Computed values

| Formula | Space group | System | Theory | Remark | Result | lab value |
|---|---|---|---|---|---|---|
| alpha-nickel(II) molybdate | - | Pt(Ni) center (site 2 of 2), 1 in 4 | DFT-LDA | doubtful: it includes the strain energy of another functional's geometry | substitutional energy 2.49 eV | - |
| AlTi7 | Fm-3m | Si(Al) center, 1 in 4 | PET-OMat-S (machine-learned potential) | - | substitutional energy -0.66 eV | - |
| KLiTe2Zn(100) surface | I-4m2 | 13.0 Å film | r2SCAN+D3(BJ)-ATM | - | valence band maximum below the vacuum level 4.42 eV | - |
| Ba2CrFO3(100) surface | P4/nmm | 9.8 Å film | GGA-PBEsol | - | valence band maximum below the vacuum level 1.61 eV | - |
| PbSnTe2(11-20) surface | R-3m | 6.7 Å film | DFT-LDA | doubtful: it includes the strain energy of another functional's geometry | surface energy per unit area 0.57 J/m² | - |
| BPt2 | P6_3/mmc | Li(Pt) center, 1 in 16 | PET-MAD-S 1.6 (machine-learned potential) | - | substitutional energy -0.75 eV | - |
| WB2 | R-3m | (11-20) surface, 11.7 Å film | r2SCAN meta-GGA | - | calculated bandgap energy 0.00 eV | bulk WB2 (P63/mmc): band gap = 0 eV (metallic, no gap) |
| Cl2Cs2F4Rh | I4/mmm | - | SevenNet-l3i5 (machine-learned potential) | - | formation energy from the elements -1.93 eV/atom | - |
| Ga2PdPtZr2 | P-6m2 | V(Zr)⁰ center, 36-atom cell, from the pure elements | PET-OMat-S (machine-learned potential) | - | energy of formation 2.16 eV | - |
| SnSi | P21 | - | HSE06 hybrid DFT | - | lowest photon energy hν with α ≥ 10 μm⁻¹ 1.461 eV; optical reflectance for 589 nm light 56.88 %; refractive index at a wavelength of 589 nm 6.231; extinction coefficient at 589 nm 2.348; refractive index at a wavelength of 193 nm 0.873; extinction coefficient at 193 nm 2.587 | - |
| RhY3Zn2 | P4/mmm | V(Y)⁰ center (8-fold site), 24-atom cell | DFT-LDA | - | DOS near E_F (about ±0.4 eV) 0.744 states/eV per atom | - |
| Ba2Mg3Pt2(110) surface | C2/m | 12.0 Å film | BEEF-vdW | - | work function 2.72 eV | - |
| Ag6LaSr2 | - | (10-10) film, about 14 Å thick ({11-20} on the underlying hexagonal axes) | vdW-DF3-opt1 | - | DOS near E_F (about ±0.2 eV) 0.535 states/eV per atom | - |
| ordered Ag3In0.5Al0.5(11-20) surface | R-3 | 3.8 Å film | SOGGA | - | DOS near E_F (about ±0.2 eV) 0.443 states/eV per atom | - |
| Sr2Nb2O7 | C2/m | - | HSE06 hybrid DFT | - | lattice constant a 6.942 angstrom; b lattice parameter 10.26 angstrom; unit-cell edge length c 5.615 angstrom; ρ_calc 4.018 g/cm³; average nearest-neighbor distance 1.956 angstrom; β (conventional cell) 102.1 degrees | Sr2Nb2O7 (Cmc21): density = 5.1 g/cm³ (X-ray density) |
| Mg2LaNi9 | R-3m | - | HSE06 hybrid DFT | - | DOS near E_F (about ±0.4 eV) 0.274 states/eV per atom; spin polarization near the Fermi level -10.05 %; highest spin moment of any atom 0.696 μB | - |